## Sr2ScNbO6 (space group P4/mmm)
PBEsol results
lattice parameter a: 4.024 angstrom
c lattice constant: 8.094 angstrom
crystallographic density D$_{x}$: 5.184 g/cm3
average nearest-neighbour interatomic distance: 2.123 angstrom

## cubic Sr$_{2}$PbSnO$_{6}$ (space group Fm$\bar{3}$m)
PBE results
lattice parameter a: 8.374 angstrom
crystallographic density D$_{x}$: 6.754 g/cm3
average nearest-neighbour interatomic distance: 2.240 angstrom

## rhombohedral Gd$_{2}$Ni$_{14}$Sn$_{3}$ (space group R3m)
PBE+U results
lattice parameter a: 8.621 angstrom
c lattice constant: 12.56 angstrom

## tetragonal WGe$_{2}$ (space group I4/mmm), +1.5% uniaxial deformation along [001]
PBEsol results
lattice parameter a: 3.296 angstrom
c lattice constant: 8.318 angstrom
crystallographic density D$_{x}$: 12.09 g/cm3
average nearest-neighbour interatomic distance: 2.693 angstrom
shortest center-to-vertex distance in the W coordination polyhedron: 2.693 angstrom
distance from tungsten to the furthest atom in its first coordination sphere: 2.809 angstrom
observed: WGe2 (MoSi2 type, I4/mmm): a = 3.32, c = 8.192 Å (Ge-rich limit of homogeneity range, quenched from 77 kbar synthesis, X-ray powder diffraction); unstrained WGe2 (MoSi2 type, I4/mmm): density = 12.1 g/cm³ (X-ray density, Ge-rich limit of homogeneity range, X-ray powder diffraction)

## CoNi3Si4 (space group R3), -3% biaxial strain in the (0001) plane
PBE results
lattice parameter a: 6.170 angstrom
c lattice constant: 7.957 angstrom
crystallographic density D$_{x}$: 6.597 g/cm3
average nearest-neighbour interatomic distance: 2.328 angstrom
shortest center-to-vertex distance in the Ni coordination polyhedron: 2.319 angstrom
distance from nickel to the furthest atom in its first coordination sphere: 2.830 angstrom

## monoclinic CuFeZr$_{2}$F$_{11}$ (space group C2/m)
PBE+U results
lattice parameter a: 9.092 angstrom
length of lattice vector b: 6.946 angstrom
c lattice constant: 7.879 angstrom
conventional unit cell angle β: 116.9 °

## hexagonal Fe$_{3}$GeS$_{4}$O (space group P$\bar{6}$m2), biaxial ε$_{∥}$ = +2.4%, (0001) plane
PBE results
lattice parameter a: 7.207 angstrom
c lattice constant: 3.546 angstrom
crystallographic density D$_{x}$: 4.002 g/cm3
average nearest-neighbour interatomic distance: 2.246 angstrom
shortest center-to-vertex distance in the S coordination polyhedron: 2.345 angstrom
distance from sulfur to the furthest atom in its first coordination sphere: 2.516 angstrom

## tetragonal Ni$_{3}$Cu$_{2}$Al$_{5}$ (space group P4/mmm), +1.5% uniaxial deformation along [110]
PBE results
lattice parameter a: 2.933 angstrom
c lattice constant: 14.70 angstrom
crystallographic density D$_{x}$: 5.753 g/cm3
average nearest-neighbour interatomic distance: 2.511 angstrom
shortest center-to-vertex distance in the Cu coordination polyhedron: 2.578 angstrom
distance from copper to the furthest atom in its first coordination sphere: 2.960 angstrom

## α-HGaO2 (space group Pnma)
PBEsol results
lattice parameter a: 9.800 angstrom
length of lattice vector b: 2.975 angstrom
c lattice constant: 4.472 angstrom
crystallographic density D$_{x}$: 5.232 g/cm3
average nearest-neighbour interatomic distance: 1.387 angstrom
shortest center-to-vertex distance in the H coordination polyhedron: 1.043 angstrom
observed: a = 9.791, b = 2.973, c = 4.517 Å (293 K, diffraction, on the paper's own axes), density = 5.23 g/cm³ (orthorhombic, 298 K)

## monoclinic Li$_{5}$Fe$_{7}$O$_{12}$ (space group C2)
PBE+U results
lattice parameter a: 5.157 angstrom
length of lattice vector b: 8.995 angstrom
c lattice constant: 9.878 angstrom
conventional unit cell angle β: 100.6 °

## orthorhombic Se (space group Pmma)
r2SCAN+D3(BJ) results
lattice parameter a: 8.284 angstrom
length of lattice vector b: 2.700 angstrom
c lattice constant: 4.232 angstrom
crystallographic density D$_{x}$: 5.541 g/cm3
average nearest-neighbour interatomic distance: 2.615 angstrom
shortest center-to-vertex distance in the Se coordination polyhedron: 2.615 angstrom
observed: Se (phase not stated): density = 4.81 g/cm³ (printed as specific gravity)

## beta-InSe (space group P6$_{3}$/mmc)
PBE+D3(BJ) results
lattice parameter a: 4.033 angstrom
c lattice constant: 16.77 angstrom
crystallographic density D$_{x}$: 5.447 g/cm3
average nearest-neighbour interatomic distance: 2.661 angstrom
shortest center-to-vertex distance in the In coordination polyhedron: 2.661 angstrom
distance from indium to the furthest atom in its first coordination sphere: 2.794 angstrom
observed: a = 4, c = 16.62 Å (β, exfoliated flakes, X-ray diffraction), density = 5.55 g/cm³ (hexagonal)

## orthorhombic FeNiB$_{2}$ (space group Amm2)
PBEsol results
lattice parameter a: 2.990 angstrom
length of lattice vector b: 2.869 angstrom
c lattice constant: 7.283 angstrom
crystallographic density D$_{x}$: 7.240 g/cm3
average nearest-neighbour interatomic distance: 1.952 angstrom

## tetragonal TaWMo$_{2}$Si$_{8}$ (space group I$\bar{4}$m2), biaxial ε$_{∥}$ = +2%, (001) plane
PBE results
lattice parameter a: 4.668 angstrom
c lattice constant: 15.81 angstrom
crystallographic density D$_{x}$: 7.534 g/cm3
average nearest-neighbour interatomic distance: 2.623 angstrom
shortest center-to-vertex distance in the Mo coordination polyhedron: 2.631 angstrom
distance from molybdenum to the furthest atom in its first coordination sphere: 2.682 angstrom

## monoclinic TaVSi$_{4}$ (space group P2)
PBE results
lattice parameter a: 4.679 angstrom
length of lattice vector b: 12.99 angstrom
c lattice constant: 4.700 angstrom
conventional unit cell angle β: 119.6 °

## tetragonal CaY$_{2}$Ta$_{2}$O$_{9}$ (space group I4/mmm), pressure: 4 GPa
r2SCAN results
lattice parameter a: 3.867 angstrom
c lattice constant: 24.19 angstrom
crystallographic density D$_{x}$: 6.645 g/cm3
average nearest-neighbour interatomic distance: 2.061 angstrom
average of the 12 shortest interatomic distances from the Ca site: 2.687 angstrom

## orthorhombic Ca$_{2}$RuO$_{4}$ (space group Cmce), biaxial ε$_{∥}$ = +2%, (001) plane
r2SCAN results
lattice parameter a: 12.77 angstrom
length of lattice vector b: 5.393 angstrom
c lattice constant: 5.173 angstrom
crystallographic density D$_{x}$: 4.573 g/cm3
average nearest-neighbour interatomic distance: 2.095 angstrom
shortest center-to-vertex distance in the O coordination polyhedron: 1.937 angstrom

## K2Cr2Al2O7 (space group P-3m1)
PBE+U results
lattice parameter a: 5.869 angstrom
c lattice constant: 8.762 angstrom

## orthorhombic TiTa$_{3}$NbC$_{5}$ (space group Imm2), +1.5% uniaxial deformation along [001]
PBE results
lattice parameter a: 3.139 angstrom
length of lattice vector b: 4.437 angstrom
c lattice constant: 15.99 angstrom
crystallographic density D$_{x}$: 11.09 g/cm3
average nearest-neighbour interatomic distance: 2.216 angstrom
shortest center-to-vertex distance in the Ta coordination polyhedron: 2.218 angstrom

## GdRh3B (space group Pm-3m)
PBEsol results
lattice parameter a: 4.163 angstrom
crystallographic density D$_{x}$: 10.97 g/cm3
average nearest-neighbour interatomic distance: 2.254 angstrom
shortest center-to-vertex distance in the Rh coordination polyhedron: 2.082 angstrom
distance from rhodium to the furthest atom in its first coordination sphere: 2.082 angstrom
observed: a = 4.183 Å (diffraction)

## Zr4Cr3N7 (space group C2/m)
PBEsol results
lattice parameter a: 9.681 angstrom
length of lattice vector b: 4.443 angstrom
c lattice constant: 6.977 angstrom
crystallographic density D$_{x}$: 6.927 g/cm3
average nearest-neighbour interatomic distance: 2.119 angstrom
conventional unit cell angle β: 98.57 °

## monoclinic CsAg$_{3}$S$_{2}$ (space group C2/m)
PBEsol results
lattice parameter a: 15.82 angstrom
length of lattice vector b: 4.247 angstrom
c lattice constant: 8.972 angstrom
crystallographic density D$_{x}$: 6.230 g/cm3
average nearest-neighbour interatomic distance: 2.645 angstrom
conventional unit cell angle β: 112.9 °
observed: a = 16.175, b = 4.325, c = 8.98 Å (Guinier powder X-ray diffraction, on the paper's own axes)

## Mn2IrCo (space group C2/m), at 5 GPa
PBEsol results
remark: not the ground state
lattice parameter a: 8.296 angstrom
length of lattice vector b: 2.547 angstrom
c lattice constant: 4.301 angstrom
crystallographic density D$_{x}$: 13.41 g/cm3
average nearest-neighbour interatomic distance: 2.434 angstrom
shortest center-to-vertex distance in the Ir coordination polyhedron: 2.499 angstrom

## orthorhombic SnSi$_{5}$C$_{4}$Ge$_{2}$ (space group Pmm2)
PBE results
lattice parameter a: 3.404 angstrom
length of lattice vector b: 3.410 angstrom
c lattice constant: 15.09 angstrom
crystallographic density D$_{x}$: 4.289 g/cm3
average nearest-neighbour interatomic distance: 2.071 angstrom